Simulation summary

HfZr2TiN4 (Pmm2), +2% biaxial strain in the (001) plane | SCAN | density of states within about 0.2 eV of the Fermi energy: 0.304 states/eV per atom
Ba2BiTaO6 (Pmm2), +4.5% biaxial strain in the (001) plane | HSE06@PBE | calculated E_g (direct): 2.937 eV; vs measured: Ba2BiTaO6 (R-3): band gap = 3.2 eV (film, 40 nm, optical absorption)
CaCu5-type YNi5 | WC (remark: doubtful: the smearing may have much effect on the result) | net magnetic moment μ: 0.1 μ_B/atom
SrVBi2 (I4/mmm), -1.5% (001) biaxial strain | GGA-PBEsol | net magnetic moment μ: 0.7 μ_B/atom
Ca3Ga (Fm-3m) | PET-MAD-S 1.6 (machine-learned potential) | ΔH_f: -0.1 eV/atom
Nb2TiWO8 (Cm) | r2SCAN+SOC | density of states within about 0.4 eV of the Fermi energy: 0.326 states/eV per atom
KCu3O2 (R-3m) | WC | hole conductivity effective mass (directional harmonic mean): 3.572 m₀
ordered Na0.6Li0.4Cl (C2/m) | AM05 | ΔH_f: -1.9 eV/atom
2H-PbI2 (P-3m1), -1.2% biaxial strain in the (0001) plane | PBE+D3(BJ) | hole conductivity effective mass (directional harmonic mean): 0.665 m₀ | energy relative to the unstrained structure: 1.005 meV/atom | average in-plane stress (tensile positive): -0.327 GPa
Li2HfMoO4 (P-6m2) | r²SCAN | density of states within about 0.2 eV of the Fermi energy: 0.619 states/eV per atom
HfNb2TaSi4 (Pmm2) | GGA-PBE | mass density: 8.322 g cm⁻³ | mean NN distance: 2.631 angstrom | a-axis length: 3.569 angstrom | b-axis lattice constant: 7.685 angstrom | length of lattice vector c: 4.784 angstrom | average Hf-site bond length (10 nearest neighbors): 2.835 angstrom
ordered Ga0.5Al0.5As (P3m1) | SevenNet-l3i5+D3(BJ) (machine-learned potential) | volume: 23 Å3/atom